Simulation summary

crystal; space group; system; functional; remark; average volume per atom [Å3/atom]; experimental value
Al2La4O; I4/mmm, tetragonal; -; DFT (PBEsol); -; 27.4; -
La4Mg3Ge; P4/mmm, tetragonal; +1% equibiaxial strain in (110); r2SCAN meta-GGA; -; 30.6; -
tetragonal LuLiF4; -; initial space group I41/a; DFT (PBEsol); -; 11.5; -
W2V6Ti3Ta; R-3m, rhombohedral; R-3m configuration, 38% heteroatomic pairs; DFT (PBEsol); -; 15.0; -
BiPtTlO6; P312, trigonal; +0.8% equibiaxial strain in (10-10); r2SCAN meta-GGA; -; 13.4; -
NaCl-type GaP; -; -; HSE06 hybrid DFT; -; 16.7; GaP (F-43m): volume 20.24 Å³/atom (diffraction)
MgHf2Ni9; P4/mmm; +2.4% biaxial strain in the (001) plane; DFT (PBEsol); -; 12.4; -
Li2CoCrO4; C2/m; +1.5% uniaxial strain along [001]; PET-OMat-S (machine-learned potential); -; 8.7; -
ordered Hf0.75Ti0.25Fe2; R3m, rhombohedral; -; DFT (PBEsol); doubtful; 13.3; -
Cu6PbO8; Fm-3m; at 6 GPa; DFT (PBEsol); -; 12.6; -
PdBaCl6; R-3m, rhombohedral; -; r2SCAN+D3(BJ); doubtful; 25.1; -
PdAg3Au3In5; P3m1; -; PET-OMat-S (machine-learned potential); -; 22.6; -
Cu6Ba3SiGe2; C2/m, monoclinic; C2/m configuration, 56% heteroatomic pairs; PET-OMAD-S (machine-learned potential); -; 21.2; -
Al3Ti4; P6/mmm, hexagonal; -; SevenNet-0 (machine-learned potential); -; 16.7; -
AuSbTe; C2/c, monoclinic; -; r2SCAN meta-GGA; -; 28.4; -
Rb2AuTlF6; Fm-3m; -; r2SCAN meta-GGA; -; 18.8; -
MoW3Se4Te4; Cm, monoclinic; -; rev-vdW-DF2; -; 23.3; -
GaCaF5; C2/m, monoclinic; -; DFT (PBEsol); doubtful: it relaxed to a cell whose proportions differ from the given one's by over 8%; 14.3; -
Zn2V3; I4/mmm, tetragonal; uniaxially strained by +1.5% along [110]; DFT (PBEsol); -; 13.0; -
V4ZnC2As; P-6m2; +0.75% uniaxial strain along [11-20]; HSE12s; -; 11.6; -
SrFeCr2O8; P-3m1; -1% uniaxial strain along [11-20]; DFT (PBEsol); -; 14.0; -
CdPb5Te6; P-3m1, trigonal; P = 2 GPa; PET-MAD-S 1.6 (machine-learned potential); -; 32.4; -
Cd3Ni4Fe; P4/mmm, tetragonal; -; MACE-MPA-0 (machine-learned potential); -; 14.5; -
MgCd3SeTe3; P3m1; -; DFT (PBEsol); -; 32.5; -
Hf2VRu; P4/mmm; -; r2SCAN meta-GGA; not the ground state; 17.6; -
GaZnLa; C2/m, monoclinic; -; r2SCAN meta-GGA; -; 22.5; -
chalcopyrite ZnGeP2; I-42d, tetragonal; -1.5% equibiaxial strain in (110); HSE06 hybrid DFT; -; 19.7; unstrained ZnGeP2 (I-42d): volume 20.05 Å³/atom (diffraction)
ordered TaW0.25Mo0.75; Fmmm, orthorhombic; -; DFT (PBEsol); -; 16.3; -
Cu2AgS2O10; C2/m, monoclinic; uniaxially strained by -3% along [010]; PET-OMat-S (machine-learned potential); -; 13.3; -
Kr; Im-3m, cubic; -; HSE06+D3; doubtful: two programs disagree under rVV10; 55.4; -
In2CF2; P-3m1, trigonal; -; DFT (PBEsol); -; 13.1; -
In8CoLa2; P4/mmm, tetragonal; -; r2SCAN meta-GGA; -; 24.7; -